Calculated properties

With r²SCAN, we obtain for the (100) surface of vanadium carbide V3C (Pmmn) (8.3 Å slab) (remark: doubtful) a largest spin moment on one atom of 1.339 μB.
With GGA-PBEsol, we obtain for Cl7 Mo2 O2 Tl1 (P-1) (remark: doubtful: the result may have an error that comes from the set-up or the analysis) a largest spin moment on one atom of 0.425 μB.
With r²SCAN, we obtain for the sodium terbium sulfide NaTbS2 (R-3m) a largest spin moment on one atom of 5.810 μB.
With PBEsol+U, we obtain for monoclinic NiWO4 (remark: not the ground state) a largest spin moment on one atom of 1.800 μB. Measurements on NiWO4 (P2/c) find an ordered moment of 2.25 μB (for Ni, by neutron diffraction, on a single crystal).
With LDA, we obtain for the (10-10) surface of cesium vanadium molybdenum oxide CsVMo2O8 (P-3m1) (4.9 Å slab) a largest spin moment on one atom of 1.038 μB.
Calculations on Nb substituting for Hf in HfGaF5 (C2/c) (1 in 4) with GGA-PBEsol (remark: doubtful: differences from other cells or methods may come from unequal k-meshes, smearings or other settings) yield a largest spin moment on one atom of 0.516 μB.
Calculations on the (100) surface of titanium manganese oxide TiMnO4 (I-4m2) (3.7 Å slab) with GGA-PBEsol yield a largest spin moment on one atom of 2.225 μB.
Calculations on the holmium silver telluride HoAgTe2 (P-421m) with HSE yield a largest spin moment on one atom of 4.000 μB.
Calculations on the calcium copper platinum oxide CaCuPtO4 (Imma) with TPSS yield a largest spin moment on one atom of 0.578 μB.
With HISS, we obtain for the (010) surface of NaTmS2O8 (P21/m) (6.9 Å film) a largest spin moment on one atom of 1.968 μB.
With r²SCAN, we obtain for B2 ScCo a largest spin moment on one atom of 1.033 μB.
With PBEsol+U, we obtain for alpha-Cu3V2O8 (P-1) a largest spin moment on one atom of 0.685 μB.